First-principles data

TiMnCo6 [P4/mmm] (biaxially strained by +1.5% in the (001) plane) was studied in PET-OMat-S (machine-learned potential), where its energy relative to the unstrained cell equals 4.303 meV/atom and its mean in-plane stress, positive in tension equals 3.532 GPa.
A 2D sheet of yttrium(III) iodide was studied in HISS, where its electron affinity equals 3.46 eV.
Ti3MoSi4 [Pmmm] (biaxially strained by +1.5% in the (001) plane) was studied in SOGGA, where its volume equals 14.2 Å³ per atom.
Within PET-OMAD-S (machine-learned potential), Pb2SnNb3O9 [Cmmm] is found to have a volume of 13.2 Å³ per atom.
Within DFT-r2SCAN, Y4SiPTe2 [Imma] is found to have an elastic Debye temperature of 330.3 K.
AuOF [C2/m] was studied in DFT-r2SCAN, where its formation energy equals -0.25 eV per atom.
Within DFT-r2SCAN, Zr2Mo2CrC5 [R3m] is found to have a lattice constant a of 3.167 Å, a lattice constant c of 38.10 Å, a density of 7.321 g/cm³, a mean distance to the nearest neighbour of 2.200 Å, a shortest distance from C to its first shell of neighbours of 2.138 Å and a longest distance from C to its first shell of neighbours of 2.314 Å.
MoW6 [C2/m] (at 6 GPa) was studied in EAM (force field), where its volume equals 15.6 Å³ per atom.
In3Ga3N5As [P3m1] was studied in DFT-HSE06, where its calculated band gap equals 0.00 eV.
Ti6NbAl5 [P2/m] was studied in DFT-r2SCAN, where its density of states within about 0.4 eV of the Fermi level equals 0.771 states/eV per atom.
KCoAu3C6N6 [P312] was studied in vdW-DF2 (remark: doubtful: the run may have ended in a false, metastable or unconverged electronic or spin state), where its volume equals 19.4 Å³ per atom. In the lab, it shows a volume of 18.54 Å³/atom (diffraction).
HfSnSe2Te2 [P3m1] was studied in rev-vdW-DF2, where its volume equals 28.3 Å³ per atom.
CaCoIn [Pnma] was studied in DFT-PBEsol, where its volume equals 20.1 Å³ per atom.
boron nitride [P-6m2] (uniaxially strained by +3% along [1-100], zero transverse strain) was studied in r²SCAN+rVV10, where its mean distance to the nearest neighbour equals 1.459 Å, its shortest distance from N to its first shell of neighbours equals 1.459 Å and its longest distance from N to its first shell of neighbours equals 1.481 Å.
TiPt3S3Te4Se [Cm] (+2.4% biaxial (100) strain at constant perpendicular cell length) was studied in r²SCAN+D3(BJ), where its mean distance to the nearest neighbour equals 2.515 Å, its shortest distance from S to its first shell of neighbours equals 2.376 Å and its longest distance from S to its first shell of neighbours equals 2.468 Å.
La2MnAlO6 [P4/mmm] was studied in DFT-r2SCAN, where its magnetic moment equals 0.40 μB per atom.